Simulation summary

DFT-PBEsol run on Cu2PtRh in No. 123 finished: formation energy = 0.05 eV per atom
WC run on rutile RhO2 finished: density of states within about 0.2 eV of the Fermi level = 0.597 states/eV per atom
DFT-r2SCAN run on Ag3Al in Fm-3m finished: density of states within about 0.2 eV of the Fermi level = 0.257 states/eV per atom, mean Fermi velocity = 13.87 10⁵ m/s
Vashishta (force field) run on cubic InP in No. 216, -2% uniaxial strain along [111] finished: energy relative to the unstrained cell = 2.960 meV/atom, uniaxial stress, positive in tension = -1.842 GPa
MS2 run on Au3CsSe2 in No. 164 finished: calculated band gap = 2.01 eV
WC run on Heusler AlNi2Hf in No. 225, on the lattice of HfNi2Ga finished: magnetic moment = 0.00 μB per atom
HSE06@PBE run on tetragonal rutile SnO2, +2.25% biaxial strain in the (001) plane finished: calculated smallest direct gap = 2.528 eV; vs expt.: unstrained SnO2 (rutile, P42/mnm): band gap 3.7 eV (0 K)
optB88-vdW run on L12 ScPt3 in Pm-3m finished: volume = 16.1 Å³ per atom; vs expt.: volume 15.45 Å³/atom (diffraction)